When Sc2Se (P-3m1) is calculated with r²SCAN, the net spin moment is 0.00 μ_B/atom. When K6Pd3Br4Cl8 (Amm2) is calculated with r2SCAN+rVV10, the electron m* (∥ c) is 0.56 m₀, the effective electron mass in the b direction is 0.71 m₀ and the conduction-band effective mass along a is 6.9 m₀. When Mg5Zn4Sn (P4/mmm) is calculated with r²SCAN, the bare Drude plasma energy is 8.19 eV, the smallest eigenvalue of the unscreened plasma frequency tensor is 7.54 eV, the energy of the lowest-lying plasmon is 12.10 eV, the plasmonic quality factor −ε1/ε2 at 633 nm is 1.7, the αs (opaque sample) is 14 % and the luminous transmittance of a 10 nm thick film is 19 %. Measurements on HgCr2Se4 (Fd-3m) find a net moment of 0.857 μB/atom (give or take 0.1, at 2 K, by magnetometry, on a single crystal). We ran r²SCAN on HgCr2Se4 (mercury chromium selenide) (Fd-3m) and found that its magnetization is 0.44 T. When the 121Sb Mössbauer spectrum of GdSbO2Br2 (P4mm) is calculated with r2SCAN+rVV10, the Sb Mössbauer shift δ (w.r.t. InSb) is -8.61 mm/s, the Sb quadrupole coupling constant is 4.31 mm/s, the antimony electric field gradient (Vzz) is -9.83 ×10²¹ V/m² and the EFG asymmetry parameter η at the Sb site is 0.00. When KAg2(SeO3)2 (P-1) is calculated with r²SCAN, the n(K 3p) per atom summed over filled states is 6.0, the occupied K 3p band centre relative to the VBM is -12.42 eV, the n(Ag 4d) per atom summed over filled states is 9.7, the occupied Ag 4d band centre relative to the VBM is -2.39 eV, the n(Se 4p) per atom summed over filled states is 2.1 and the occupied Se 4p band centre relative to the VBM is -5.21 eV. When Te2Se (R3m) is calculated with r2SCAN+rVV10, the modulus of rigidity (G) is 13.3 GPa, the E-modulus is 34.5 GPa, the Poisson's ratio σ is 0.29, the volumetric mass density is 5.98 g cm⁻³, the K is 25.8 GPa and the universal anisotropic index is 2.1. We ran r²SCAN on pyrochlore Cu2Hg2SF6 and found that its ratio of absorption cross-section to particle volume for a small sphere suspended in water at wavelengths of 400 to 700 nm is 2.1 μm²/μm³ and its ratio of absorption cross-section to particle volume for a small sphere suspended in water at wavelengths of 700 to 1350 nm is 1.4 μm²/μm³.